Compound; Symmetry; Case; Theory; Remark; Result; measured
SnGeSe2; Pmc21, #26; under biaxial strain of +1.5% in the (001) plane; HSE06@PBE; -; calculated smallest direct gap 1.203 eV; -
SrTiO3 (strontium titanium oxide); R3m, #160; under biaxial strain of +1.5% in the (11-20) plane; rev-vdW-DF2; doubtful: the cells may differ in a second way, such as a distortion that only some of them made, so their differences needn't come from the stated change; energy relative to the unstrained cell 5.208 meV/atom; -
GeSiO4; C2221, #20; -; DFT-PBE; -; electron effective mass 0.54 m_e; -
HfSn3O8 (hafnium tin oxide); C222, #21; at the lattice parameters of HfTi3O8; DFT-PBEsol; -; electron effective mass 0.36 m_e; -
PtS2 (platinum sulfide); P-3m1, #164; under uniaxial strain of +1.6% in the [1-100] direction, other dimensions fixed; DFT (LDA); -; calculated band gap 0.00 eV; unstrained PtS2 (P-3m1): band gap 0.7 eV (powder, quoted from Hulliger)
CoCu intermetallic; P-6m2, #187; -; DFT-PBE; -; "density of states within about 0.2 eV of the Fermi level 0.994 states/eV per atom; mean Fermi velocity 3.202 10⁵ m/s; spin polarisation near the Fermi level -66.81 %; largest spin moment on one atom 1.646 μB"; -
AuBr (gold bromide); P42/ncm, #138; +2.4% (001) biaxial strain, out-of-plane dimension fixed; r2SCAN+D3(BJ); -; calculated smallest direct gap 1.985 eV; -
MoWSe2Te2; P3m1, #156; -; r2SCAN+D3(BJ); -; calculated smallest direct gap 1.194 eV; -
L21 MnCo2Si; -; -; DFT (LDA); -; magnetic moment 1.25 μB/atom; saturation moment per atom 1.24 μB (bulk)
RePdAs (rhenium palladium arsenide); P-62m, #189; at the lattice parameters of NiPdAs; DFT-PBE; -; calculated band gap 0.00 eV; -
YScGaN3; P3m1; -; SevenNet-l3i5 (machine-learned potential); -; elastic constant C44 77.05 GPa; -
Pb5Ge3O8; Cm, #8; -; rev-vdW-DF2; -; mean distance from the Pb site to its 4 nearest neighbours 2.422 Å; -